First-principles data

Crystal	Space group	System	experiment	Functional	Result
Pb6SnS3Se4	Cm	-	-	DFT-PBEsol	lattice constant a 18.48 Å; lattice constant b 4.238 Å; lattice constant c 10.38 Å; density 7.817 g/cm³; mean distance to the nearest neighbour 2.960 Å; β of the conventional cell 112.0 °
As8 Au4 Ba1 Sr5 Zn4	C2/m	at a pressure of 1.5 GPa	-	DFT-r2SCAN	lattice constant a 32.28 Å; lattice constant b 4.393 Å; lattice constant c 7.604 Å; density 7.048 g/cm³; mean distance to the nearest neighbour 2.719 Å; shortest distance from Au to its first shell of neighbours 2.511 Å
Ca1 Cd1 F6 Tl2	P4/mmm	at a pressure of 3 GPa	-	DFT-HSE06	lattice constant a 4.407 Å; lattice constant c 8.800 Å; density 6.559 g/cm³; mean distance to the nearest neighbour 2.377 Å; mean distance from the Ca site to its 6 nearest neighbours 2.206 Å
CrB-type ScSi	-	+2% equibiaxial strain in (100)	ScSi (Cmcm): a = 3.988, b = 9.882, c = 3.659 Å (powder, experimental cell quoted from ICSD 42946, on the paper's own axes); unstrained ScSi (Cmcm): density = 3.363 g/cm³ (X-ray)	DFT-r2SCAN	lattice constant a 3.948 Å; lattice constant b 10.10 Å; lattice constant c 3.734 Å; density 3.257 g/cm³; mean distance to the nearest neighbour 2.625 Å; shortest distance from Sc to its first shell of neighbours 2.784 Å
Ge1 La2 Lu2 O1 Si1	I4mm	-	-	DFT-r2SCAN	lattice constant a 4.479 Å; lattice constant c 16.20 Å; density 7.609 g/cm³; mean distance to the nearest neighbour 2.633 Å
Ca2SiS4	P21/m	-	-	DFT-HSE06	lattice constant a 6.449 Å; lattice constant b 6.600 Å; lattice constant c 7.728 Å; density 2.505 g/cm³; mean distance to the nearest neighbour 2.315 Å; β of the conventional cell 107.6 °
Hg1 Pb2 S5 Sn2	Cm	+1.5% equibiaxial strain in (001)	-	DFT-HSE06	lattice constant a 7.470 Å; lattice constant b 4.270 Å; lattice constant c 16.60 Å; density 6.353 g/cm³; mean distance to the nearest neighbour 2.634 Å; shortest distance from S to its first shell of neighbours 2.367 Å
Ag3 Au8	C2/m	-	-	DFT-r2SCAN	lattice constant a 9.241 Å; lattice constant b 4.098 Å; lattice constant c 10.50 Å; density 16.42 g/cm³; mean distance to the nearest neighbour 2.902 Å; β of the conventional cell 104.9 °
Sn1 V2	I4/mmm	+4.5% equibiaxial strain in (001)	-	DFT-r2SCAN	lattice constant a 3.404 Å; lattice constant c 8.510 Å; density 7.429 g/cm³; mean distance to the nearest neighbour 2.716 Å; shortest distance from Sn to its first shell of neighbours 2.742 Å; longest distance from Sn to its first shell of neighbours 2.843 Å
NaSbV4O12	P-1	-	-	DFT-PBEsol	lattice constant a 5.377 Å; lattice constant b 7.158 Å; lattice constant c 7.206 Å; density 3.519 g/cm³; mean distance to the nearest neighbour 1.771 Å; shortest distance from Sb to its first shell of neighbours 2.211 Å
Al4 As1 In2 N5	P3m1	-	-	DFT-r2SCAN	lattice constant a 3.373 Å; lattice constant c 16.73 Å; density 4.860 g/cm³; mean distance to the nearest neighbour 1.960 Å
α-PbO2	Pbcn	at a pressure of 6 GPa	PbO2 (Pbcn): a = 4.947, b = 5.951, c = 5.497 Å (diffraction, on the paper's own axes); PbO2 (scrutinyite, Pbcn) at ambient pressure: density = 9.87 g/cm³	DFT-r2SCAN	lattice constant a 5.060 Å; lattice constant b 5.777 Å; lattice constant c 5.385 Å; density 10.09 g/cm³; mean distance to the nearest neighbour 2.110 Å; shortest distance from O to its first shell of neighbours 2.110 Å